compound, symmetry, case, method, remark, cell volume per atom [Å³/atom], experiment
CsF6Nb, R-3, under uniaxial strain of -0.5% in the [0001] direction, MACE-MPA-0 (machine-learned potential), doubtful, 21.0, unstrained CsF6Nb (R-3): volume 18.22 Å³/atom (diffraction)
CaHf2O6Sr, P4/mmm, -, DFT (PBEsol), -, 13.6, -
FePtNi6, Fm-3m, -1.5% uniaxial strain along [111], EAM (force field), -, 11.0, -
AlAsGa2P2, P3m1, at a pressure of 6 GPa, AM05, -, 20.0, -
ordered MgS0.25Se0.75, Pm, under uniaxial strain of -2.4% in the [001] direction, SevenNet-0 (machine-learned potential), -, 25.8, -
β-GaHO2, -, +1% biaxial strain parallel to (001), PET-OMat-S (machine-learned potential), -, 8.4, "unstrained GaHO2 (Pnma): volume 8.21 Å³/atom (303 K, diffraction)"
Zn2As2O7, C2/m, +2% biaxial strain in the (010) plane, DFT (PBEsol), -, 12.1, "unstrained Zn2As2O7 (C2/c): volume 12.13 Å³/atom (240 K, diffraction)"
GaSbTi6, P-6m2, at a pressure of 7.5 GPa, SevenNet-0 (machine-learned potential), -, 16.1, -
Al2GaNP2, P3m1, -, RPBE, -, 18.1, -
AlBN4Y2, Cm, at a pressure of 10 GPa, DFT (PBE), -, 12.3, -
γ-N4Si3, -, +0.5% biaxial strain parallel to (001), PET-OMat-S (machine-learned potential), -, 8.5, "unstrained N4Si3 (P63/m): volume 10.39 Å³/atom (200 K, diffraction)"
AlCo4Ti, F-43m, -, DFT (PBE), -, 12.1, -
Ru2B3, P63/mmc, -, vdW-DF2, -, 10.1, volume 9.36 Å³/atom (diffraction)
B6Ba2CuO12, R-3, -, PET-OMat-S (machine-learned potential), -, 11.9, -
CaO3Ti, Amm2, -, SCAN, -, 11.5, "CaO3Ti (Pnma): volume 11.18 Å³/atom (298 K, diffraction)"
Ca2HfO6Zr, Fm-3m, -, SevenNet-l3i5 (machine-learned potential), -, 14.1, -